Crystal	Symmetry	Case	Theory	Calculated smallest direct gap [eV]	observed
CsSnAs	P63mc	-	r2SCAN+D3(BJ)	0.551	-
cubic zinc sulfide	-	ε = +1% along [111], all other strain components zero	HSE06@PBE	3.327	unstrained ZnS (sphalerite, F-43m): band gap = 3.6 eV (at Γ)
barium aluminum tantalate	#225	-	DFT-LDA	3.577	-
wurtzite beryllium oxide	#186	-	DFT (PBE)	7.438	band gap = 10.6 eV
InScN2	R3m	on the lattice of InAlN2	DFT (PBEsol)	1.728	-
delafossite CuScO2	#166	-	r2SCAN meta-GGA	2.514	optical gap = 3.88 eV (3-layer polytype, powder, UV-vis absorption spectra)
rock-salt calcium selenide	-	+2% strain applied along the [001] axis	HSE06 hybrid DFT	3.989	unstrained CaSe (NaCl structure, Fm-3m): smallest direct gap = 4.9 eV (2 K, at X)
zinc-blende AlP	F-43m	at 2 GPa	GW (G0W0@LDA)	4.204	AlP (zincblende, F-43m) at ambient pressure: smallest direct gap = 3.63 eV (at zone centre, extrapolated to 0 K)